1. Pd13Si2 (P-1): r2SCAN+SOC density of states within about 0.4 eV of the Fermi energy 0.763 states/eV per atom
2. Ti3Ru8Al5 (I4mm): r2SCAN density of states within about 0.4 eV of the Fermi energy 0.644 states/eV per atom
3. SrRh6Sn3As (P-6m2), neutral rhodium-site vacancy (11-fold site), 33-atom simulation cell: PBEsol density of states within about 0.4 eV of the Fermi energy 0.452 states/eV per atom
4. Na2MnTiS4 (P2/m), silver atom occupying a manganese lattice site, 1 out of 4: PBEsol density of states within about 0.4 eV of the Fermi energy 0.390 states/eV per atom, near-EF spin polarization 9.89 %, total spin magnetic moment of the cell 4.526 μ_B, maximum local spin moment 3.849 μ_B
5. RuCuAl3 (I4mm): LAK density of states within about 0.4 eV of the Fermi energy 0.246 states/eV per atom
6. CaMg6Y (P-6m2), neutral yttrium-on-magnesium antisite (site 1 of 2), 48-atom simulation cell: r2SCAN+SOC density of states within about 0.4 eV of the Fermi energy 0.659 states/eV per atom
7. TaNi6In (P4/mmm), neutral nickel-site vacancy (next to 8 Ni and 4 Ta), 32-atom simulation cell: HSE06 (remark: doubtful: the average over energy may be far from the value at the Fermi level itself, and can even change the other way) density of states within about 0.4 eV of the Fermi energy 0.189 states/eV per atom
8. HfVGa (I4/mmm): PBEsol density of states within about 0.4 eV of the Fermi energy 0.885 states/eV per atom
9. ZrMoCN (P3), neutral molybdenum-site vacancy (6-fold site), 36-atom simulation cell: PBEsol density of states within about 0.4 eV of the Fermi energy 0.379 states/eV per atom
10. Ba4TaRu3O12 (R-3m): PBEsol density of states within about 0.4 eV of the Fermi energy 0.430 states/eV per atom, near-EF spin polarization -23.17 %, maximum local spin moment 0.501 μ_B
11. BaPd4SnP2 (P4/mmm), neutral palladium-site vacancy, 32-atom simulation cell: HSE06 density of states within about 0.4 eV of the Fermi energy 0.435 states/eV per atom
12. SrCuGe (P-6m2), iron atom occupying a copper lattice site, 1 out of 8: r2SCAN (remark: doubtful) density of states within about 0.4 eV of the Fermi energy 0.485 states/eV per atom
13. B2 FeAl: PBEsol+SOC density of states within about 0.4 eV of the Fermi energy 1.159 states/eV per atom, maximum local spin moment 0.697 μ_B, largest orbital moment magnitude on any atom 0.041 μ_B [lab value: ordered moment = 0 μB (for Fe)]
14. V6PtNi (Pm-3), neutral nickel-on-platinum antisite, 32-atom simulation cell: r2SCAN density of states within about 0.4 eV of the Fermi energy 1.225 states/eV per atom
15. Ru4Co5 (I4/mmm): LDA density of states within about 0.4 eV of the Fermi energy 1.414 states/eV per atom, maximum local spin moment 0.000 μ_B
16. LaIr2Zn2B (P4/mmm): PBEsol density of states within about 0.4 eV of the Fermi energy 0.297 states/eV per atom
17. Ti4SiC2Sb (P-6m2), neutral titanium-on-antimony antisite, 32-atom simulation cell: r2SCAN density of states within about 0.4 eV of the Fermi energy 0.522 states/eV per atom
18. Ru4Al3B2 (P4/mmm), neutral aluminum-site vacancy (next to 4 Al, 2 B and 8 Ru), 36-atom simulation cell: N12 density of states within about 0.4 eV of the Fermi energy 0.419 states/eV per atom
19. Hf2Pt9Bi (P4/mmm), neutral Pt vacancy (site 3 of 4), 24-atom cell: r2SCAN density of states within about 0.4 eV of the Fermi energy 0.396 states/eV per atom
20. Ca2NiSn2 (C2/m), neutral nickel-site vacancy, 30-atom simulation cell: r2SCAN density of states within about 0.4 eV of the Fermi energy 0.511 states/eV per atom
21. SrLaGe4 (I-4m2), neutral strontium-on-lanthanum antisite, 30-atom simulation cell: r2SCAN density of states within about 0.4 eV of the Fermi energy 0.299 states/eV per atom
22. Ta3B2 (P4/mbm): PBEsol density of states within about 0.4 eV of the Fermi energy 0.287 states/eV per atom
23. MgNbPd6 (P4/mmm): HISS density of states within about 0.4 eV of the Fermi energy 0.203 states/eV per atom
24. Sc3AgIn2 (P-3m1): HSE06 density of states within about 0.4 eV of the Fermi energy 0.526 states/eV per atom